DFT results

CdInGaSe2Te2 (C2), at 2 GPa by r2SCAN => lattice constant a 8.419 Å, lattice constant b 11.27 Å, lattice constant c 6.041 Å, density 5.665 g/cm³, mean distance to the nearest neighbour 2.530 Å, shortest distance from In to its first shell of neighbours 2.599 Å
Li2Mg2TlGaO6 (C2), (001) biaxial strain, ε = +1.5% by r2SCAN => lattice constant a 5.323 Å, lattice constant b 9.265 Å, lattice constant c 5.190 Å, density 5.913 g/cm³, mean distance to the nearest neighbour 2.065 Å, shortest distance from Li to its first shell of neighbours 2.087 Å
Ba2Sc2O5 (P4/mmm), at 6 GPa by HSE06 => lattice constant a 4.082 Å, lattice constant c 8.042 Å, density 5.510 g/cm³, mean distance to the nearest neighbour 2.185 Å, shortest distance from Ba to its first shell of neighbours 2.697 Å, longest distance from Ba to its first shell of neighbours 3.044 Å
Ni3Sn (I4/mmm) by r2SCAN => lattice constant a 3.774 Å, lattice constant c 7.055 Å, density 9.741 g/cm³, mean distance to the nearest neighbour 2.583 Å
HfGaSb (P4/nmm) by r2SCAN => lattice constant a 3.847 Å, lattice constant c 8.593 Å, density 9.662 g/cm³, mean distance to the nearest neighbour 2.836 Å, mean distance from Hf to its 9 nearest neighbours 2.945 Å
Ni3In2Se2 shandite, (11-20) biaxial strain, ε = -0.75% by r2SCAN => lattice constant a 5.397 Å, lattice constant c 14.05 Å, density 7.863 g/cm³, mean distance to the nearest neighbour 2.403 Å, shortest distance from Ni to its first shell of neighbours 2.261 Å, longest distance from Ni to its first shell of neighbours 2.265 Å [measured: unstrained Ni3In2Se2 (R-3m): a = 5.43, c = 14.24 Å (295 K, powder XRD)]
MoCuAl2 (P4/mmm) by r2SCAN => lattice constant a 3.996 Å, lattice constant c 3.497 Å, density 6.349 g/cm³, mean distance to the nearest neighbour 2.655 Å
BaCuZn2 (R3m) by r2SCAN => lattice constant a 4.337 Å, lattice constant c 17.29 Å, density 5.865 g/cm³, mean distance to the nearest neighbour 2.697 Å
LaAuGa2 (R-3m), (0001) biaxial strain, ε = -1.5% by r2SCAN => lattice constant a 4.290 Å, lattice constant c 16.49 Å, density 9.011 g/cm³, mean distance to the nearest neighbour 2.740 Å, shortest distance from Ga to its first shell of neighbours 2.604 Å, longest distance from Ga to its first shell of neighbours 3.553 Å
NiGaO3 (P63/mmc), (11-20) biaxial strain, ε = +0.5% by PBEsol => lattice constant a 3.140 Å, lattice constant c 11.65 Å, density 5.921 g/cm³, mean distance to the nearest neighbour 1.924 Å, shortest distance from O to its first shell of neighbours 1.808 Å, longest distance from O to its first shell of neighbours 2.035 Å
TiRh7 (Fm-3m) by r2SCAN => lattice constant a 7.617 Å, density 11.55 g/cm³, mean distance to the nearest neighbour 2.693 Å
BaCaAg2As2 (C2/m) by r2SCAN => lattice constant a 7.879 Å, lattice constant b 4.550 Å, lattice constant c 8.323 Å, density 6.044 g/cm³, mean distance to the nearest neighbour 2.856 Å, mean distance from As to its 3 nearest neighbours 2.632 Å
Al3B2P3As2 (R3m), -1.5% biaxial strain in the (0001) plane by HSE06 => lattice constant a 3.604 Å, lattice constant c 46.12 Å, density 3.317 g/cm³, mean distance to the nearest neighbour 2.170 Å, shortest distance from As to its first shell of neighbours 2.074 Å, longest distance from As to its first shell of neighbours 2.467 Å
MgCoNi2C (P4/mmm) by r2SCAN => lattice constant a 3.807 Å, lattice constant c 3.683 Å, density 6.616 g/cm³, mean distance to the nearest neighbour 2.028 Å
LaZnSi (P-6m2), (0001) biaxial strain, ε = +3% by r2SCAN => lattice constant a 4.336 Å, lattice constant c 4.340 Å, density 5.461 g/cm³, mean distance to the nearest neighbour 2.773 Å, shortest distance from La to its first shell of neighbours 3.313 Å, longest distance from La to its first shell of neighbours 3.313 Å
BaHfP2O8 (P-3m1) by r2SCAN => lattice constant a 5.263 Å, lattice constant c 7.516 Å, density 4.658 g/cm³, mean distance to the nearest neighbour 1.689 Å, shortest distance from P to its first shell of neighbours 1.504 Å, longest distance from P to its first shell of neighbours 1.543 Å